B1 GeC by DFT (PBE) → volume per atom 11 Å^3/atom
PbSnSbBi (space group R3m), at 1.5 GPa by DFT (PBE) → volume per atom 31 Å^3/atom
InAl₂As₃ (space group P3m1), biaxial ε_∥ = -3%, (0001) plane by DFT (PBEsol) → volume per atom 24 Å^3/atom
WO3 (space group P4/nmm), +0.8% biaxial strain in the (001) plane by WC → volume per atom 14 Å^3/atom; vs measured: unstrained WO3 (P4/nmm): volume 13.83 Å³/atom (diffraction)
In₄TeSe₂S (space group Fmm2) by DFT (PBE) → volume per atom 30 Å^3/atom
Ba₂PbZr₃O₉ (space group P4/mmm) by DFT (PBEsol) → volume per atom 14 Å^3/atom
SnSSe (space group C2), ordered I212121 structure by PBE+D3 (remark: doubtful: it relaxed to a cell whose proportions differ from the given one's by over 8%) → volume per atom 30 Å^3/atom
AgZn (space group Fd3̄m) by DFT-LDA → volume per atom 15 Å^3/atom; vs measured: AgZn (Pm-3m): volume 15.72 Å³/atom (diffraction)